{"compound": "Mo₂NbSi₂", "space_group": "#127", "method": "HSE12", "density of states within about 0.2 eV of the Fermi level [states/eV per atom]": 0.447}
{"compound": "Pb₂CdI₆", "space_group": "#162", "system": "-1.5% (0001) biaxial strain", "method": "PET-OMAD-S+D3(BJ) (machine-learned potential)", "energy relative to the unstrained cell [meV/atom]": 1.627, "mean in-plane stress, positive in tension [GPa]": -0.479}
{"compound": "CuCdAlS₃", "space_group": "#8", "system": "+1% (001) biaxial strain", "method": "optB88-vdW", "energy relative to the unstrained cell [meV/atom]": 1.134, "mean in-plane stress, positive in tension [GPa]": 0.836}
{"compound": "ordered Zr₀.₂₅Hf₀.₇₅C", "space_group": "#65", "system": "keeping the ZrTa₃C₄ lattice", "method": "HSE03", "theoretical band gap [eV]": 0.00}
{"compound": "ordered TiSi₀.₅Ge₀.₅", "space_group": "#65", "method": "r2SCAN", "formation energy [eV/atom]": -0.50}
{"compound": "BaPtAuIn", "space_group": "R3m", "method": "r2SCAN+SOC", "formation energy [eV/atom]": -0.70}
{"compound": "Sc₃VO₄Br₄", "space_group": "#42", "system": "at 1.5 GPa", "method": "HSE06+D3(BJ)", "theoretical band gap [eV]": 3.07}
{"compound": "MoTa₂VC₂", "space_group": "#6", "method": "PBEsol", "longitudinal speed of sound in a polycrystal [km/s]": 6.188, "transverse speed of sound in a polycrystal [km/s]": 3.459, "elastic Debye temperature [K]": 493.4}
{"compound": "SrS3", "space_group": "P-421m", "method": "HSE06", "theoretical smallest direct gap [eV]": 2.644}
{"compound": "ordered Cd₀.₆Zn₀.₄Te", "space_group": "#160", "system": "uniaxial strain ∥ [112̄0]: +3%", "method": "optB88-vdW", "theoretical smallest direct gap [eV]": 0.510, "lab value": "Cd0.6Zn0.4Te (alloy, F-43m): band gap = 1.84 eV (film, 4.5 K, exciton photoluminescence plus binding energy)"}
{"compound": "InPd", "space_group": "P63/mmc", "method": "MACE-MPA-0 (machine-learned potential)", "volume [Å³/atom]": 21.2}
{"compound": "BaCu₂GeS₄", "space_group": "#152", "system": "at 3 GPa", "method": "r2SCAN", "lattice constant a [Å]": 6.135, "lattice constant c [Å]": 15.26, "density [g/cm³]": 4.660, "mean distance to the nearest neighbour [Å]": 2.346, "shortest distance from Ba to its first shell of neighbours [Å]": 3.109, "longest distance from Ba to its first shell of neighbours [Å]": 3.932, "lab value": "BaCu2GeS4 (P3121) at ambient pressure: a = 6.209 Å (single crystal, 296 K, single-crystal X-ray diffraction); BaCu2GeS4 (trigonal) at ambient pressure: density = 4.43 g/cm³ (from lattice parameters, X-ray)"}